First-principles data

When Ti$_{4}$C$_{2}$GeSn (space group P-6m2) is calculated with DFT (r2SCAN), the average volume per atom is 14.1 Å³ per atom.
We ran DFT (r2SCAN) on SrAu$_{2}$SnS$_{4}$ (space group I222) and found that its average volume per atom is 25.8 Å³ per atom.
When ScNbCo$_{2}$ (space group P4/mmm) is calculated with DFT (PBEsol), the average volume per atom is 14.4 Å³ per atom.
When SnPb$_{7}$S$_{2}$Se$_{4}$Te$_{2}$ (space group I4/mmm) is calculated with PET-MAD-S 1.6 (machine-learned potential), the average volume per atom is 30.2 Å³ per atom.
When Ni$_{2}$Cu$_{4}$SnSb$_{7}$ (space group Pm) is calculated with DFT (PBEsol), the average volume per atom is 19.8 Å³ per atom.
As measured, InP (F-43m) has a volume of 25.41 Å³/atom (diffraction). We ran Vashishta (force field) on zinc-blende InP (space group F-43m) and found that its average volume per atom is 25.3 Å³ per atom.
When Sc$_{2}$Mn$_{2}$Ga$_{2}$C (space group C2/m) is calculated with MACE-MPA-0 (machine-learned potential), the average volume per atom is 14.7 Å³ per atom.
When Zr$_{2}$TiSi$_{2}$ (space group P4/mbm) is calculated with DFT (r2SCAN), the average volume per atom is 17.7 Å³ per atom.
We ran DFT (r2SCAN) on BaBi5 (space group Immm) and found that its average volume per atom is 35.3 Å³ per atom.
When Nb4CoPtAl6 (space group P-3m1) is calculated with MACE-MPA-0 (machine-learned potential), the average volume per atom is 15.5 Å³ per atom.
When InSeO₃F (space group #2) is calculated with DFT (PBEsol), the average volume per atom is 14.0 Å³ per atom.
When MgYCo3Cu (space group R3m) is calculated with DFT (r2SCAN), the average volume per atom is 14.6 Å³ per atom.
When ZrNb$_{3}$Fe$_{4}$P$_{4}$ (space group Pm) is calculated with DFT (PBEsol), the average volume per atom is 12.7 Å³ per atom.
When ordered Hf$_{0.5}$Zr$_{0.5}$N (space group P321) is calculated with DFT (r2SCAN), the average volume per atom is 12.9 Å³ per atom.
Experiment gives Sr2PdO3 (Immm) a volume of 15.10 Å³/atom (diffraction). When Sr$_{2}$PdO$_{3}$ (space group Immm) is calculated with PET-OMAD-S (machine-learned potential), the average volume per atom is 14.7 Å³ per atom.
We ran DFT (PBEsol) on TaNbSbO$_{7}$F (space group Amm2) and found that its average volume per atom is 12.0 Å³ per atom.
When In4PAs3 (space group R-3m) is calculated with MACE-MPA-0 (machine-learned potential), the average volume per atom is 22.8 Å³ per atom.
When Ba$_{2}$SrAl$_{2}$As$_{4}$ (space group C2/m) is calculated with DFT (PBEsol), the average volume per atom is 27.3 Å³ per atom.
When La$_{2}$YIn$_{3}$Se$_{4}$S$_{2}$ (space group P-1) is calculated with hybrid DFT (HSE06), the average volume per atom is 29.9 Å³ per atom.
Experiment gives Cs2NaAlF6 (R-3m) a volume of 16.42 Å³/atom (diffraction). We ran DFT (r2SCAN) on elpasolite-type Cs$_{2}$NaAlF$_{6}$ and found that its average volume per atom is 15.9 Å³ per atom.
When In$_{3}$Ga$_{2}$As$_{3}$Sb$_{2}$ (space group Imm2) is calculated with PET-OMAD-S (machine-learned potential), the average volume per atom is 28.3 Å³ per atom.
When PtF3 (space group P321) is calculated with PET-MAD-S 1.6 (machine-learned potential), the average volume per atom is 15.6 Å³ per atom.
When Ba$_{6}$ZnHg$_{2}$In$_{3}$ (space group Immm) is calculated with MACE-MPA-0 (machine-learned potential), the average volume per atom is 37.7 Å³ per atom.
When NaLiZnSe₂ (space group #12) is calculated with r²SCAN+D3(BJ)-ATM, the average volume per atom is 21.6 Å³ per atom.